Calculated properties

Formula; Symmetry; System; Theory; Remark; Result; experimental value
ZrFe₂In; P4/mmm; -; r2SCAN meta-GGA; doubtful: it relaxed to a cell whose proportions differ from the given one's by over 8%; lowest Γ-point phonon frequency excluding acoustic modes (imaginary reported as negative) 103.9 1/cm; -
SrCu2BiF8; P-1; -; r2SCAN meta-GGA; -; volume per atom 14.3 Å³/atom; -
ordered Hf₀.₂₅Zr₀.₇₅S₀.₂₅Te₁.₇₅; P3m1; external pressure of 6 GPa; rev-vdW-DF2; -; mean density of states in a window of roughly ±0.4 eV centred on EF 0.364 states/eV per atom; -
ScCo3B2; P6/mmm; +1.5% shear strain between [11-20] and [0001]; r2SCAN meta-GGA; -; "average nearest-neighbor distance ⟨dNN⟩ 2.152 angstrom; minimum distance from Co to its nearest neighbors 2.016 angstrom; longest Co–neighbour distance in the first coordination sphere 2.042 angstrom"; -
Ge₅Se₆; R3̄m; -; r²SCAN+rVV10; -; mean density of states in a window of roughly ±0.4 eV centred on EF 0.387 states/eV per atom; -
CaAg2Se4; I41/a; at 1 GPa; r2SCAN meta-GGA; -; "cell length a 7.367 angstrom; length of lattice vector c 12.41 angstrom; calculated density 5.638 g/cc; average nearest-neighbor distance ⟨dNN⟩ 2.569 angstrom; minimum distance from Ag to its nearest neighbors 2.493 angstrom; longest Ag–neighbour distance in the first coordination sphere 2.521 angstrom"; -
Na₂Mn₃Cl₈; R3̄m; 120-degree spin ordering; DFT (PBEsol); -; computed bandgap energy 2.03 eV; -
C₄H₁₂Br₆O₄Ta₂; P1̄; (001) biaxial strain, ε = -4.5%; SevenNet-l3i5+D3(BJ) (machine-learned potential); doubtful: it relaxed to a cell whose proportions differ from the given one's by over 8%; volume per atom 13.6 Å³/atom; unstrained C4H12Br6O4Ta2 (P-1): volume = 14.38 Å³/atom (100 K, diffraction)